Calculated properties

We ran r2SCAN on Zr₂HfN₃ [Immm, #71] (using the Zr₂NbN₃ cell parameters) and found that its bulk resistivity at room temperature is 14.8 micro-ohm cm.
We ran PBEsol on Ti2WIn [P4/mmm] and found that its bulk resistivity at room temperature is 32.8 micro-ohm cm.
When NbCu [Pmmn, #59] is calculated with r2SCAN, the bulk resistivity at room temperature is 30.6 micro-ohm cm.
When LaTi₂Si₂N [I4/mmm, #139] is calculated with r2SCAN, the bulk resistivity at room temperature is 106.4 micro-ohm cm.
When WRuIrRh [Pmmm, #47] is calculated with PBEsol, the bulk resistivity at room temperature is 9.8 micro-ohm cm.
When rutile IrO₂ is calculated with r2SCAN, the bulk resistivity at room temperature is 8.5 micro-ohm cm. As measured, IrO2 (P42/mnm) has a resistivity of 30 μΩ cm (295 K).
We ran PBEsol on AgLaRu2Ge2 [P4mm] (remark: doubtful) and found that its bulk resistivity at room temperature is 67.9 micro-ohm cm.
When W₂N [P6₃/mmc, #194] is calculated with r2SCAN, the bulk resistivity at room temperature is 22.9 micro-ohm cm. Measurements on W2N (β, Fm-3m) find a resistivity of 71 μΩ cm (298 K).